MACE-MPA-0 (machine-learned potential) gives Pb$_2$TiMnO$_6$ (space group P4/mmm) (+2% (001) biaxial strain, out-of-plane dimension fixed) an E(ε) − E(0) of 10.57 meV/atom and an average in-plane stress (tensile positive) of 6.531 GPa.

MACE-MPA-0 (machine-learned potential) gives Cu$_2$InScO$_4$ (space group P$\bar{3}$m1) a lowest zone-center optical phonon frequency (negative if imaginary) of 36.14 cm^-1.

GFN1-xTB (tight binding) predicts that Bi$_5$SbSe$_2$Te$_7$ (space group P3m1) (biaxial ε$_∥$ = +1%, (0001) plane) has an atomic volume of 29.2 Å^3/atom.

GGA-PBE predicts that cubic SrTiO3 (space group Pm-3m) has an atomic volume of 12.3 Å^3/atom. In experiments on it, the volume is 11.91 Å³/atom (diffraction).

DFT-LDA predicts that silicon ditelluride (space group P$\bar{3}$m1) has a calculated energy band gap of 0.00 eV.

GGA-PBEsol predicts that HfVO$_4$ (space group Pmc2$_1$) (uniaxial [001] strain of +1%) has a density of states within about 0.4 eV of the Fermi energy of 0.238 states/eV per atom, a spin polarization near E$_F$ of 69.28 % and a maximum spin magnetic moment on a single atom of 0.699 μ_B.

MACE-MPA-0 (machine-learned potential) gives B2 ruthenium monoaluminide (space group Pm$\bar{3}$m) (biaxial ε$_∥$ = -2%, (001) plane) a lowest zone-center optical phonon frequency (negative if imaginary) of 302.5 cm^-1.

rev-vdW-DF2 predicts that AlB3N3P (space group Imm2) (at 1.5 GPa) has a lattice parameter a of 5.698 angstrom, a lattice parameter b of 6.231 angstrom, a unit cell dimension c of 4.955 angstrom, a ρ$_{calc}$ of 2.499 g/cm3, a mean distance to the closest neighbouring atom of 1.549 angstrom and a minimum distance from N to its nearest neighbors of 1.446 angstrom.

GGA-PBE predicts that Sc2O2Te (space group I4/mmm) (+2% uniaxial strain along [001]) has an E(ε) − E(0) of 2.552 meV/atom and a uniaxial stress σ (positive in tension) of 2.568 GPa.

GGA-PBEsol gives MnFePtPd (space group Pmmm) (at a pressure of 2.5 GPa) a lattice parameter a of 3.654 angstrom, a lattice parameter b of 3.813 angstrom, a unit cell dimension c of 3.829 angstrom, a ρ$_{calc}$ of 12.83 g/cm3, a mean distance to the closest neighbouring atom of 2.641 angstrom and a minimum distance from Fe to its nearest neighbors of 2.641 angstrom.

rev-vdW-DF2 predicts that GeGa$_2$S$_4$ (space group R$\bar{3}$m) (at a pressure of 8 GPa) has a density of states within about 0.2 eV of the Fermi energy of 0.163 states/eV per atom.

GFN1-xTB (tight binding) predicts that SnCSi6 (space group P-42m) (+0.75% uniaxial strain along [001]) has an atomic volume of 19.8 Å^3/atom.

HSE03 gives GeTi3O8 (space group C2/m) a calculated energy band gap of 2.68 eV.

HSE06@PBE predicts that GeSi3O8 (space group C2) (at 4 GPa) has a calculated energy band gap of 6.82 eV.

r2SCAN meta-GGA gives BaSrZrTiO6 (space group F-43m) a lattice parameter a of 8.122 angstrom, a ρ$_{calc}$ of 5.703 g/cm3 and a mean distance to the closest neighbouring atom of 2.163 angstrom.

BLYP predicts that 9R elemental lithium (uniaxial [0001] strain of +1%) (remark: without LO-TO splitting) has a highest optical phonon frequency at Γ of 271 cm^-1.